DFT results

Ba₄RhP (#12), (001)-plane biaxial strain: -0.8% by GGA-PBEsol -> cell volume per atom 45 Å³ per atom
rhombohedral lanthanum gallate (#167) by PET-MAD-S 1.6 (machine-learned potential) -> cell volume per atom 12 Å³ per atom; vs expt.: volume = 11.91 Å³/atom (diffraction)
Pt3Ir2Co5 (P3m1), +2.25% biaxial strain in the (0001) plane by r²SCAN -> cell volume per atom 14 Å³ per atom
Ru₄Pt₃ (#44) by GGA-PBEsol -> cell volume per atom 14 Å³ per atom
Sr2CuPd3P4 (P-4m2), -1.5% biaxial strain in the (001) plane by PET-OMat-S (machine-learned potential) -> cell volume per atom 18 Å³ per atom
ScWF₆ (#225) by WC -> cell volume per atom 16 Å³ per atom
Al₅P₂As₃ (#119) by PET-MAD-S 1.6 (machine-learned potential) -> cell volume per atom 22 Å³ per atom
AlGa₄NP₄ (#160) by GGA-PBEsol -> cell volume per atom 18 Å³ per atom
UNiP₂ (#129) by GGA-PBEsol -> cell volume per atom 15 Å³ per atom
coesite (silica), (010)-plane biaxial strain: +0.8% by Vashishta (force field) -> cell volume per atom 12 Å³ per atom; vs expt.: unstrained SiO2 (C2/c): volume = 11.38 Å³/atom (diffraction)
C₅H₁₂N₂S (#14), under 0.5 GPa by rVV10 -> cell volume per atom 8 Å³ per atom; vs expt.: C5H12N2S (P21/c) at ambient pressure: volume = 9.82 Å³/atom (293 K, diffraction)
NaLiLuSbS₄ (#10) by PET-OMAD-S (machine-learned potential) -> cell volume per atom 21 Å³ per atom
B₅H₉ (pentaborane) (#107) by optB88-vdW -> cell volume per atom 9 Å³ per atom; vs expt.: volume = 9.85 Å³/atom (diffraction)
HfScIr2 (Fm-3m) by AM05 -> cell volume per atom 17 Å³ per atom
Hf₂RhHg₃ (#99) by GGA-PBEsol -> cell volume per atom 19 Å³ per atom
η-AuSn₄ (#68), starting from the Aba2 structure by PET-MAD-S 1.6 (machine-learned potential) -> cell volume per atom 26 Å³ per atom; vs expt.: AuSn4 (Aea2): volume = 24.84 Å³/atom (diffraction)
TiCuB (#164) by PET-OMat-S (machine-learned potential) -> cell volume per atom 12 Å³ per atom
TaTi₂ (#194) by vdW-DF3-opt1 -> cell volume per atom 17 Å³ per atom
V₅Te₄ (#87), under 3 GPa by PET-OMat-S (machine-learned potential) -> cell volume per atom 20 Å³ per atom
Zn4S3Te (R3m), at 2 GPa by Stillinger-Weber (force field) -> cell volume per atom 22 Å³ per atom
Sc₅GaAs₆ (#123) by PET-OMAD-S (machine-learned potential) -> cell volume per atom 20 Å³ per atom
HfSnZnN (#63) by r2SCAN+rVV10 -> cell volume per atom 18 Å³ per atom
WTaCo₃Ir (#160) by HSE12 -> cell volume per atom 13 Å³ per atom
CuHg2GaS4 (I-42m) by PET-MAD-S 1.6 (machine-learned potential) -> cell volume per atom 22 Å³ per atom